Calculated properties

| Formula | Space group | System | Functional | Calculated E_gap [eV] | observed |
|---|---|---|---|---|---|
| ZnIrLa | P-62m | - | HSE06 | 0.00 | - |
| hexagonal La2O3 | P-3m1 | - | LAK | 4.29 | band gap 5.4 eV |
| C7H5IO2 | P21 | at 4.5 GPa | r2SCAN+D3(BJ) | 1.87 | - |
| Hf3GeO | Cmcm | under uniaxial strain of -1.2% in the [100] direction | PBEsol | 0.00 | - |
| PdLa | P6_3/mmc | - | HSE12s+SOC | 0.00 | - |
| HfSi5N8 | I-4 | - | evGW0@r2SCAN | 5.10 | - |
| FeAs | I4_1md | - | WC | 0.00 | FeAs (Pnma): band gap 0 eV (metallic, no gap) |
| Ag3AsS3 | R3c | - | HSE06@PBE | 1.88 | band gap 2.0 eV (approximate) |
| PtNiGe2 | P2_1/m | - | HISS+SOC | 0.00 | - |
| Sc2Hg3Sb4 | P-43m | - | r2SCAN | 0.54 | - |
| Sc2In3AlN6 | P3m1 | - | DD-r2SCANH | 2.17 | - |
| TiSnBa2O6 | Fm-3m | under uniaxial strain of -3% in the [110] direction | HSE06 | 4.64 | - |
| MoCo4Ta5 | P4/mmm | - | HISS | 0.00 | - |
| Be5Hg3S7Se | P3m1 | biaxial ε∥ = +2.4%, (10-10) plane | CAM-B3LYP | 3.79 | - |
| rock salt NbC | - | biaxial ε∥ = +1.6%, (110) plane | HSE06 | 0.00 | unstrained NbC (NaCl type, Fm-3m): band gap 0 eV (a metal, no gap) |
| Mn14CrCo | P4/mmm | at 16 GPa | r2SCAN-L | 0.00 | - |
| W4Ta | I4/m | - | HISS | 0.00 | - |
| Al2ZnW | Pmm2 | - | HSE06 | 0.00 | - |
| C5H5N3S | P-1 | - | r2SCAN+D3(BJ) | 2.11 | - |
| AlY4Sb5 | I4/m | - | PBEsol | 0.00 | - |
| Sc2Ni2Ge3 | Cmcm | -1.5% biaxial strain in the (001) plane | r2SCAN | 0.00 | - |
| InAu2Y2 | P4/mbm | - | HSE06 | 0.00 | - |
| Pb3Si3N8 | P-6 | - | PBEsol+D3 | 0.28 | - |
| Bi2SbS4 | Imma | under uniaxial strain of -2% in the [100] direction | HSE06 | 0.00 | - |
| Be3CdS4 | P-43m | on the lattice of Be3ZnS4 | PBEsol+D3(BJ) | 2.94 | - |
| PbGe2Cl6 | C2/m | under uniaxial strain of -3% in the [100] direction | PBE0 | 4.45 | - |
| Nb3Pt5 | P4/mmm | - | HSE06 | 0.00 | - |
| ordered In0.6Ga0.4P0.8As0.2 | I-4m2 | at 1.5 GPa | vdW-DF-cx | 0.74 | - |
| CdS | R3m | under uniaxial strain of +1.5% in the [1-100] direction | LDA | 1.17 | unstrained CdS (P63mc): band gap 2.42 eV |
| Mn2ThSi2 | I4/mmm | ↑↑ spin arrangement | r2SCAN | 0.00 | - |
| BiSb3Te6 | C2 | - | PBEsol | 0.00 | BiSb3Te6 (alloy, R-3m): band gap 0.17 eV (FTIR absorption edge) |
| C12H6N2O2S2 | P2_1/c | - | HSE06+D3(BJ) | 1.63 | - |